formula  symmetry  case  method  remark  result  expt.
beta-GeS$_2$  -  -  r2SCAN+rVV10  -  heat of formation -0.39 eV/atom  formation enthalpy = -125 kJ/mol, or -0.431 eV per atom (at 298 K, by fluorine bomb calorimetry)
iseite (Mn$_2$Mo$_3$O$_8$)  -  -  PBE+U  it relaxed far from the starting structure  cell length a 6.287 angstrom; lattice parameter c 9.822 angstrom  a = 5.801, c = 10.273 Å (298 K, X-ray powder diffraction)
KYbSiS$_4$  P2$_1$, #4  -  r2SCAN+D4  -  μ$_{spin}$(Yb) 0.72 μ_B  -
rock-salt SnTe  Fm$\bar{3}$m, #225  -  MS2  -  bulk modulus K 44 GPa  bulk modulus = 43.5 GPa (cubic, 300 K)
TbN  Fm$\bar{3}$m, #225  -  r2SCAN+D3  -  cell length a 4.910 angstrom  a = 4.92 Å
Cs$_2$KMnF$_6$  Fm$\bar{3}$m, #225  -  MS2  -  bulk modulus K 37 GPa  -
reedmergnerite (NaSi$_3$BO$_8$)  -  -  r2SCAN meta-GGA  -  binding energy per atom relative to free atoms 6.22 eV/atom  -
orthorhombic perovskite SmFeO$_3$  -  structure from r2SCAN with a Hubbard U correction  HSE06 hybrid DFT  4f levels left out  computed smallest valence-to-conduction band separation at the same k-point 3.63 eV  optical gap = 2.06 eV
tetragonal BaWO$_4$  -  -  r2SCAN0  -  ion-clamped dielectric constant 3.07  -
rhombohedral S  R-3  -  PBE+D3  -  cell length a 10.572 angstrom; lattice parameter c 4.178 angstrom  a = 10.818, c = 4.28 Å (rhombohedral S6, hexagonal axes)
calcite-type FeBO$_3$  R$\bar{3}$c, #167  -  r2SCAN+D3  D3 may have made this false  cell length a 4.660 angstrom; lattice parameter c 14.585 angstrom  a = 4.626, c = 14.493 Å (rhombohedral calcite structure, single crystal)
Re2O7  P212121  -  PBE0  it relaxed far from the starting structure  computed smallest valence-to-conduction band separation at the same k-point 5.16 eV  -
zircon-type LuPO$_4$  I4$_1$/amd, #141  -  LAK  -  cell length a 6.830 angstrom; lattice parameter c 5.989 angstrom  a = 6.783, c = 5.947 Å (xenotime)
Mn$_3$B$_4$  Immm, #71  -  PBE+D3  -  magnetic moment per atom 0.29 μB per atom  -
Y$_3$Ga$_5$O$_{12}$  Ia$\bar{3}$d, #230  -  HSE06+D3  -  ion-clamped dielectric constant 3.65  electronic permittivity = 3.72 (garnet)
Ba3Gd2P4S16  Pbcn  -  DFT (PBEsol)  -  unit cell dimension b 10.217 angstrom; lattice parameter c 12.560 angstrom  a = 19.127, b = 10.28, c = 12.648 Å (293 K, diffraction, on the paper's own axes)
Mg2Si  Fm-3m  -  PBE0  -  modulus of elasticity in shear (isotropic) 50.6 GPa; E (polycrystalline average) 118 GPa; isotropic Poisson's ratio 0.165; elastic stiffness coefficient c$_{11}$ 128 GPa; elastic stiffness coefficient c$_{12}$ 24.1 GPa; elastic stiffness coefficient c$_{13}$ 24.1 GPa  shear modulus = 47.6 GPa (single crystal, isotropic average of measured single-crystal elastic constants), Young's modulus = 120 GPa (antifluorite), Poisson's ratio = 0.18, C11 = 121 GPa (single crystal, 298 K, adiabatic), C12 = 22 GPa
C15 NbCr2  Fd-3m  -  HSE06+D3  -  cell length a 6.788 angstrom  a = 6.974 Å (diffraction)
Ca3Al2Si3O12  Ia-3d  -  PBE+D3  -  ion-clamped dielectric constant 3.24  -
diamond (C)  -  -  vdW-DF2  -  ω$_{TO}$(Γ) 1259 cm⁻¹; longitudinal optical phonon frequency at the Γ point 1259 cm⁻¹  zone-centre TO phonon = 1332.5 cm⁻¹ (diamond, single crystal, Raman), zone-centre LO phonon = 1330 cm⁻¹ (diamond)
PbFCl-type SrClF  -  -  r2SCANh  -  modulus of elasticity in shear (isotropic) 28.0 GPa; E (polycrystalline average) 71.7 GPa; isotropic Poisson's ratio 0.281; elastic stiffness coefficient c$_{11}$ 95.8 GPa; elastic stiffness coefficient c$_{12}$ 28.6 GPa; elastic stiffness coefficient c$_{13}$ 42.0 GPa  C11 = 93.8 GPa (ultrasonic and Brillouin scattering), C12 = 29.6 GPa (ultrasonic and Brillouin scattering)
EuZn$_2$P$_2$  P$\bar{3}$m1, #164  -  r2SCAN+D4  -  magnetic moment per atom 1.40 μB per atom  saturation moment per atom = 1.36 μB (trigonal CaAl2Si2-type, single crystal, 2 K, SQUID magnetisation isotherm)
NaBaP$_3$O$_9$  P2$_1$2$_1$2$_1$, #19  -  HSE06 hybrid DFT  -  V/N 14.4 A^3/atom  volume = 14.02 Å³/atom (diffraction)
NiWO$_4$  P2/c, #13  structure from r2SCAN with a Hubbard U correction  r2SCANh  -  computed smallest valence-to-conduction band separation at the same k-point 3.66 eV  NiWO4 (P2/c): smallest direct gap = 3.0 eV (nanostructure, UV-Vis-NIR absorbance)
KFeO$_2$  Pbca, #61  -  DFT (PBEsol)  -  cell length a 5.540 angstrom; unit cell dimension b 11.098 angstrom; lattice parameter c 15.767 angstrom  a = 5.6, b = 11.26, c = 15.941 Å (320 K, neutron powder diffraction, on the paper's own axes)
Na$_3$WO$_4$Cl  P4/nmm, #129  -  HSEsol  -  computed smallest valence-to-conduction band separation at the same k-point 6.27 eV  -
layered LiVO2  R-3m  -  BEEF-vdW  -  longitudinal acoustic velocity (v$_L$) 7.39 km/s; shear wave velocity 4.33 km/s; θ$_{Debye}$ 681 K  -
columbite-type MgNb$_2$O$_6$  -  -  DFT (PBE)  -  static dielectric constant ε$_0$ 24.3  static permittivity = 21.4 (ceramic, microwave frequency)
NbN  Fm-3m  -  r2SCAN meta-GGA  -  binding energy per atom relative to free atoms 6.70 eV/atom  cohesive energy = 7.49 eV per atom (NaCl type)
YCrO$_4$  I4$_1$/amd, #141  -  rev-vdW-DF2  -  heat of formation -2.79 eV/atom  -
Th3N4  R-3m  -  revTPSS  -  computed band gap 1.40 eV  band gap = 1.7 eV
BaCuSF  P4/nmm  -  optB88-vdW  -  computed smallest valence-to-conduction band separation at the same k-point 1.71 eV  band gap = 3.2 eV (P4/nmm, 298 K, bulk, undoped)